| Compound | Space group | Functional | Largest driving force to decompose in water at pH 2 from 0.9 to 1.5 V [eV per atom] |
|---|---|---|---|
| beta-PbO2 | P42/mnm | a Pourbaix diagram (r²SCAN, with tabulated energies of ions and oxides) | 0.41 |